Computed values

| Formula | Space group | Case | observed | Theory | Remark | Result |
|---|---|---|---|---|---|---|
| Hf2SSe3 | C2/m | - | - | PET-OMat-S+D3(BJ) (machine-learned potential) | without LO-TO splitting | highest Γ-point phonon frequency 294 cm-1 |
| CdHg4S5 | Imm2, #44 | (100) surface, t_film = 4.2 Å | - | HSE | - | calculated Eg 2.24 eV |
| InAlO3 | R3c, #161 | - | - | GGA-PBE | - | ΔHf -2.23 eV/atom |
| Bi2Se3 | Pnma, #62 | - | volume = 28.11 Å³/atom (diffraction) | r²SCAN | - | volume 29.7 A^3/atom |
| Ge2STe | R3m, #160 | neutral germanium-on-tellurium antisite defect, 28-atom supercell, referenced to the pure elements | - | r²SCAN | doubtful: it includes the strain energy of another functional's geometry | defect formation energy 1.61 eV |
| MnP-type PdSi | Pnma, #62 | - | - | WC | - | density of states N(E) averaged over approximately EF ± 0.2 eV 0.235 states/eV per atom |
| NbSTe | R3m, #160 | two-dimensional crystal, 3 monolayers | - | PBE+D3(BJ) | - | average nearest-neighbour interatomic distance 2.574 Å; separation of the outermost nuclei along the surface normal 15.95 Å; average layer spacing d_avg 6.282 Å |
| HfCl4 | P-1, #2 | selenium substituting for chlorine (2-fold site), site fraction 1/24 | - | PET-OMat-S+D3(BJ) (machine-learned potential) | - | substitution energy E_sub 3.01 eV |
| InGa4P2As3 | R3m, #160 | lead substituting for indium, site fraction 1/4 | - | revTPSS | doubtful: it includes the strain energy of another functional's geometry | substitution energy E_sub 1.43 eV |
| PtNi3 | C2/m, #12 | (100) surface, t_film = 4.2 Å | - | PET-OMat-S (machine-learned potential) | - | γ_surf 1.83 J/m^2 |
| CdZn5Se3Te3 | P3m1, #156 | - | - | r2SCAN+D4 | - | calculated max. energy gap near EF 0.555 eV; calculated energy gap between occupied and unoccupied states 0.555 eV |
| NiFe | Fmmm, #69 | - | Fe0.5Ni0.5 (alloy, Fm-3m): ordered moment = 2.6 μB (for Fe, neutron diffraction and magnetometry) | r²SCAN | - | density of states N(E) averaged over approximately EF ± 0.4 eV 0.722 states/eV per atom; spin polarization P close to the Fermi level -62.99 %; largest on-site spin moment 2.929 μ_B |
| HfZrN | Pmn21 | - | - | PET-OMAD-S (machine-learned potential) | - | ΔHf -1.42 eV/atom |
| Ta2NbGe3Si3 | C2, #5 | (001) surface, t_film = 13.3 Å | - | GGA-PBE | - | electron work function 4.28 eV |
| Zr2Rh2BiSb | R3m | (11-20) surface, 4.5 Å film | - | GGA-PBE | - | electron affinity χ 3.74 eV |
| AgTlSe2 | R3m, #160 | (11-20) surface, t_film = 8.7 Å | - | GGA-PBEsol | - | E_vac − E_VBM 5.23 eV |
| rock-salt YN | - | (001) surface, t_film = 17.2 Å | - | r²SCAN | - | electron affinity χ 2.76 eV |
| Al3Co | Pm-3m, #221 | - | - | EAM (force field) | - | bulk modulus B 101 GPa |
| FeB-type HfSi | - | - | a = 6.889, b = 3.772, c = 5.223 Å (diffraction, on the paper's own axes) | GGA-PBE | - | cell length a 6.900 Å; cell length b 3.791 Å; cell parameter along the c axis 5.245 Å |
| GeSb2Te4 | R3m, #160 | neutral interstitial oxygen atom, 28-atom supercell, referenced to the pure elements | - | MACE-MPA-0 (machine-learned potential) | doubtful: it includes the strain energy of another functional's geometry | defect formation energy -1.02 eV |
| Si2CGe | P-4m2, #115 | boron substituting for carbon, x_B = 25% | - | GGA-PBEsol | - | density of states N(E) averaged over approximately EF ± 0.4 eV 0.231 states/eV per atom |
| Cd3Zn2S3Se2 | R3m, #160 | - | - | r²SCAN | - | CBM effective mass 0.14 mₑ |
| MgSiO3 | C2/m, #12 | neutral magnesium vacancy, 30-atom simulation cell | - | GGA-PBEsol | - | total spin magnetic moment of the cell 2 μ_B; largest on-site spin moment 0.489 μ_B |
| CdSnO3 | C2/m, #12 | nitrogen substituting for oxygen (next to 3 Cd and 1 Sn), x_N = 5.56% | - | GGA-PBEsol | - | total spin magnetic moment of the cell 1 μ_B |